Simulation summary

Ag2InGaTe4 (I-4) by HSE06+D3 -> volume per atom 30.8 Å^3/atom
La2GeS (I4_1/amd, No. 141) by r2SCAN meta-GGA -> volume per atom 28.4 Å^3/atom
ZrTa2C3 (P-3m1) by r2SCAN meta-GGA -> volume per atom 11.7 Å^3/atom
CuAsTe (Pnma) by r²SCAN+rVV10 -> volume per atom 24.3 Å^3/atom
K2NaInSb2 (potassium sodium indium antimonide) (Cmce, No. 64) by r2SCAN meta-GGA -> volume per atom 34.0 Å^3/atom
AgScTe2 (silver scandium telluride) (P-42_1m, No. 113) by r2SCAN meta-GGA -> volume per atom 26.9 Å^3/atom
Y3MnCo8 intermetallic (R3m, No. 160) by r2SCAN meta-GGA -> volume per atom 14.7 Å^3/atom
MgRhCd intermetallic (P2_1/c, No. 14) by r2SCAN meta-GGA -> volume per atom 16.8 Å^3/atom
PtSc2O4 (platinum scandium oxide) (I4/mmm, No. 139) by r2SCAN meta-GGA -> volume per atom 11.7 Å^3/atom
GeMo2O8 (P2/c, No. 13) by r2SCAN meta-GGA -> volume per atom 11.2 Å^3/atom
α-CaZn2(PO4)2 by r2SCAN meta-GGA -> volume per atom 12.7 Å^3/atom
Cu2MoO5 (copper molybdenum oxide) (C2/m, No. 12) by r²SCAN+rVV10 -> volume per atom 13.0 Å^3/atom
Mg(OH)F (Pnma, No. 62) by r2SCAN meta-GGA -> volume per atom 9.0 Å^3/atom [experiment: volume 9.10 Å³/atom (diffraction)]
C15 ScAl2 by r2SCAN meta-GGA -> volume per atom 18.0 Å^3/atom
Ti2CuSi2 (titanium copper silicide) (C2/m, No. 12) by r2SCAN meta-GGA -> volume per atom 14.2 Å^3/atom
Co9Si4B2 (I-42m, No. 121) by r2SCAN meta-GGA -> volume per atom 9.9 Å^3/atom
Sc5Mg4 (I4/mmm) by r2SCAN meta-GGA -> volume per atom 23.9 Å^3/atom
Ti2Tc3 intermetallic (I4/mmm, No. 139) by r2SCAN meta-GGA -> volume per atom 14.7 Å^3/atom
Co2Si3 (cobalt silicide) (P-3m1, No. 164) by r2SCAN meta-GGA -> volume per atom 11.6 Å^3/atom
InB3O6 (Ibam, No. 72) by r2SCAN meta-GGA -> volume per atom 9.2 Å^3/atom
SnSe2 (R-3m) by r²SCAN+rVV10 -> volume per atom 26.8 Å^3/atom [experiment: SnSe2 (P-3m1): volume 25.64 Å³/atom (diffraction)]
Zr2Mn3Ir intermetallic (R-3m, No. 166) by r2SCAN meta-GGA -> volume per atom 16.3 Å^3/atom
Sc3Te2S2 (C2/m, No. 12) by r2SCAN meta-GGA -> volume per atom 23.9 Å^3/atom
TiMoN2 (titanium molybdenum nitride) (P-6m2, No. 187) by HSE06 hybrid DFT -> volume per atom 9.5 Å^3/atom